Simulation summary

GeSi$_5$C$_6$ (#156), at the lattice parameters of SnSi$_5$C$_6$ by HSE06@PBE => calculated smallest direct gap 4.134 eV
In$_2$AlBN$_4$ (#8) by MS2 => calculated smallest direct gap 0.758 eV
alpha-quartz SiO2 (P3221), -0.5% biaxial strain in the (0001) plane by HSE06@PBE => calculated smallest direct gap 8.010 eV [measured: unstrained SiO2 (P42/mnm): optical gap = 8.75 eV (single crystal, 290 K, optical absorption threshold)]
Be$_3$MgO$_4$ (#121), (100) in-plane biaxial strain of -1.5%, no out-of-plane cell relaxation by PBE0 => calculated smallest direct gap 8.702 eV
ordered WS$_{0.25}$Se$_{1.75}$ (#156), -2% axial strain in the [11$\bar{2}$0] direction by LAK => calculated smallest direct gap 1.321 eV
Al$_2$B$_3$N$_5$ (#8) by PBEsol => calculated smallest direct gap 2.977 eV
ordered Hf$_{0.75}$Zr$_{0.25}$O$_2$ (#38), uniaxial ε_[001] = +2%, ε$_⊥$ = 0 by HSE06@PBE => calculated smallest direct gap 6.532 eV
Nowotny–Juza LiZnP, +0.5% axial strain in the [001] direction by GLLB-SC => calculated smallest direct gap 2.704 eV